Calculated properties

PBEsol run on rhombohedral AlNbC in R3m, No. 160 finished: phonon-limited resistivity at 300 K = 17 μΩ cm
PBE run on delta-Al3Ni2, pressure: 6 GPa finished: theoretical band gap = 0.0 eV
PBE run on rhombohedral NaTaN2 in R-3m, No. 166, (11-20) plane strained biaxially by -2.4% (remark: doubtful) finished: mean electron effective mass = 0.58 m_e
PBE run on rock-salt sodium fluoride in Fm-3m, No. 225 finished: shear modulus (Hill average) = 30.04 GPa, Young's modulus (Hill average) = 73.95 GPa, elastic constant C11 = 93.19 GPa, elastic constant C12 = 22.07 GPa, elastic constant C44 = 26.84 GPa; vs observed: shear modulus 30.7 GPa, Young's modulus 76 GPa, C11 97 GPa (NaCl type, single crystal, 300 K), C12 22.9 GPa (4.2 K), C44 28.1 GPa (295 K)
PET-OMAD-S+D3(BJ) (machine-learned potential) run on tetragonal GaAl2AsSb2 in I-4m2, No. 119 finished: lowest optical phonon at the zone centre (negative if imaginary) = 53.73 cm⁻¹, mean lattice thermal conductivity at 300 K = 20.80 W/(m K), lattice thermal conductivity across the c axis at 300 K = 23.40 W/(m K), mean lattice thermal conductivity at 300 K with a single isotope of each element = 21.12 W/(m K)
PBEsol run on NbP in I41md finished: elastic constant C44 = 111.7 GPa, Poisson's ratio (Hill average) = 0.261, longitudinal speed of sound in a polycrystal = 7.343 km/s, transverse speed of sound in a polycrystal = 4.176 km/s, elastic Debye temperature = 553.8 K; vs observed: C44 109 GPa (tetragonal non-centrosymmetric, single crystal, 77 K, ultrasound pulse-echo)
HSE06@PBE run on cubic strontium fluoride finished: theoretical band gap = 9.1 eV
RPBE run on rhombohedral Al2NP in R-3m, No. 166 finished: density of states within about 0.2 eV of the Fermi level = 0.199 states/eV per atom, mean Fermi velocity = 8.057 10⁵ m/s, Drude plasma energy (mean over directions) = 5.486 eV, Drude plasma energy (in the basal plane) = 5.943 eV, Drude plasma energy (along c) = 4.433 eV, resistivity times mean free path, ρλ (mean over directions) = 14.14 10⁻¹⁶ Ω m²
PBEsol run on tetragonal YAu2 in I4/mmm, No. 139 finished: elastic Debye temperature = 220.4 K
PET-OMAD-S (machine-learned potential) run on B2 CaTl finished: shear modulus (Hill average) = 15.76 GPa, Young's modulus (Hill average) = 41.05 GPa, elastic constant C11 = 42.75 GPa, elastic constant C12 = 30.59 GPa, elastic constant C44 = 29.18 GPa, Poisson's ratio (Hill average) = 0.302
TPSS run on CuAu-ordered GaInSb2 in P-4m2 finished: theoretical band gap = 0.0 eV; vs observed: Ga0.5In0.5Sb (alloy, F-43m): band gap 0.43 eV
HSE06@PBE run on zinc-blende gallium phosphide in F-43m, No. 216, pressure: 1 GPa finished: theoretical smallest direct gap = 2.897 eV; vs observed: GaP (sphalerite, F-43m) at ambient pressure: smallest direct gap 2.9 eV
PBEsol run on SbCuS2 in P3m1 finished: volume = 20 Å³/atom; vs observed: SbCuS2 (Pnma): volume 20.70 Å³/atom (diffraction)
LAK run on cubic ordered LiBr0.75Cl0.25 in Pm-3m, No. 221 finished: volume = 20 Å³/atom
PET-OMAD-S (machine-learned potential) run on lime (calcium oxide), pressure: 12 GPa finished: shear modulus (Hill average) = 88.18 GPa, Young's modulus (Hill average) = 223.1 GPa, elastic constant C11 = 330.1 GPa, elastic constant C12 = 72.61 GPa, elastic constant C44 = 68.15 GPa, Poisson's ratio (Hill average) = 0.265; vs observed: CaO (Fm-3m) at ambient pressure: shear modulus 81 GPa, Young's modulus 181 GPa (polycrystal, 273 K); CaO (NaCl type, Fm-3m) at ambient pressure: C12 59 GPa (single crystal, 298 K, adiabatic), C44 81 GPa (single crystal, 298 K); CaO (lime, Fm-3m) at ambient pressure: C11 224 GPa (single crystal, 298 K); CaO (rock salt, Fm-3m) at ambient pressure: Poisson's ratio 0.212 (298 K, Hill average of single-crystal constants, ultrasonic pulse)
AM05 run on fcc iridium in Fm-3m, No. 225, +3.6% uniaxial deformation along [001] finished: density of states within about 0.2 eV of the Fermi level = 0.936 states/eV per atom, mean Fermi velocity = 7.772 10⁵ m/s, Drude plasma energy (mean over directions) = 10.51 eV, Drude plasma energy (in the basal plane) = 10.43 eV, Drude plasma energy (along c) = 10.68 eV, resistivity times mean free path, ρλ (mean over directions) = 3.722 10⁻¹⁶ Ω m²; vs observed: Ir (Fm-3m): product of resistivity and mean free path 3.8 10⁻¹⁶ Ω m² (film, 295 K, by Fuchs' model, Fuchs-Sondheimer fit of resistivity against thickness)
r2SCAN run on tetragonal BeZnS2 in P-4m2, No. 115 finished: volume = 17 Å³/atom
r2SCAN run on cubic silver in Fm-3m, No. 225, pressure: 20 GPa finished: volume = 15 Å³/atom; vs observed: Ag (Fm-3m) at ambient pressure: volume 17.06 Å³/atom (diffraction)
PBEsol run on β-cobalt aluminide finished: bulk modulus = 196 GPa; vs observed: bulk modulus 162 GPa
PBEsol run on zinc-blende aluminum phosphide in F-43m, No. 216, (001) plane strained biaxially by +1% finished: density = 2.329 g/cm³, mean distance to the nearest neighbour = 2.377 Å, shortest distance from P to its first shell of neighbours = 2.377 Å, longest distance from P to its first shell of neighbours = 2.377 Å, strain normal to the (001) plane = -1.051 %; vs observed: unstrained AlP (zincblende, F-43m): density 2.42 g/cm³ (298 K)
PET-OMAD-S (machine-learned potential) run on monoclinic Cs3RbPd2C4 in Cm, No. 8 finished: bulk modulus = 32 GPa
PET-OMat-S (machine-learned potential) run on tetragonal CoPtNiAl3 in P4mm, No. 99 finished: shear modulus (Hill average) = 64.25 GPa, Young's modulus (Hill average) = 171.4 GPa, elastic constant C11 = 235.2 GPa, elastic constant C12 = 121.7 GPa, elastic constant C13 = 157.2 GPa, elastic constant C33 = 200.6 GPa
PET-OMAD-S (machine-learned potential) run on tetragonal KCdSb in P4/nmm, No. 129 finished: elastic constant C44 = 10.28 GPa, Poisson's ratio (Hill average) = 0.264, longitudinal speed of sound in a polycrystal = 2.858 km/s, transverse speed of sound in a polycrystal = 1.619 km/s, elastic Debye temperature = 170.7 K; vs observed: longitudinal speed of sound 2.688 km/s (tetragonal, ceramic, 300 K, ultrasonic echometer), transverse speed of sound 1.565 km/s (tetragonal, ceramic, 300 K, ultrasonic echometer)
PBEsol run on cubic ordered RuGe0.5Si0.5 in Fm-3m, No. 225 finished: volume = 13 Å³/atom
PBEsol run on rhombohedral HfTiGe in R3m, No. 160 finished: theoretical band gap = 0.0 eV
PBEsol on HSE06 bands + spin-orbit coupling run on AlBAs2 in P-4m2, +0.5% uniaxial strain along [100] (remark: doubtful) finished: electron mobility at 300 K (mean over directions) = 196.5 cm²/(V s), electron mobility at 300 K (along the stress) = 238.9 cm²/(V s), hole mobility at 300 K (mean over directions) = 786.1 cm²/(V s), hole mobility at 300 K (along the stress) = 488.8 cm²/(V s), hole mobility at 300 K (across the stress, on average) = 934.7 cm²/(V s)
PET-MAD-S 1.6 (machine-learned potential) run on gamma-titanium aluminide, (001) plane strained biaxially by +3% finished: lowest optical phonon at the zone centre (negative if imaginary) = 283.8 cm⁻¹
PBEsol run on hexagonal cadmium selenide, pressure: 3 GPa finished: hole mass (harmonic mean over directions) = 0.179 m_e; vs observed: CdSe (P63mc) at ambient pressure: hole mass 0.6 m_e
PBEsol run on cubic carbon in Fd-3m, No. 227, pressure: 3 GPa finished: shear modulus (Hill average) = 532.2 GPa, Young's modulus (Hill average) = 1153 GPa, elastic constant C11 = 1084 GPa, elastic constant C12 = 150.5 GPa, elastic constant C44 = 580.8 GPa; vs observed: C (cubic, Fd-3m) at ambient pressure: C44 576 GPa (single crystal); C (diamond, Fd-3m) at ambient pressure: shear modulus 534.3 GPa (Brillouin scattering), Young's modulus 1200 GPa (298 K), C11 1076 GPa (single crystal, 298 K, adiabatic), C12 124.5 GPa (300 K)
PBE run on trigonal AuPd2AgSn2 in P-3m1, No. 164 (remark: doubtful: it includes the strain energy of another functional's geometry) finished: formation energy = -0.3 eV/atom
PBEsol run on Ta2AlB6 in R-3m finished: bulk modulus = 270 GPa
PBEsol run on tetragonal NbSiC in P4/nmm, No. 129 finished: volume = 12 Å³/atom